DFT results

InGa₆Sb₇ in Imm2, +1.5% uniaxial strain along [010] by r2SCAN+D3(BJ) => calculated smallest valence-to-conduction band gap at the same k-point 0.262 eV
In3GaP4 in Amm2, +1.5% biaxial strain in the (001) plane by DFT-LDA => calculated smallest valence-to-conduction band gap at the same k-point 0.397 eV; vs measured: In0.75Ga0.25P (P63mc): band gap 1.6 eV (nanostructure, 10 K, photoluminescence assigned to band-to-band emission)
BiSbO₄ in Cmmm by PET-OMat-S (machine-learned potential) => volume per atom 15 Å³/atom; vs measured: BiSbO4 (C2/c): volume 12.86 Å³/atom (293 K, diffraction)
CuAlTe₂ in P3m1, -1% biaxial strain in the (0001) plane by B3PW91 => calculated smallest valence-to-conduction band gap at the same k-point 0.562 eV; vs measured: unstrained CuAlTe2 (I-42d): band gap 2.06 eV (approximate)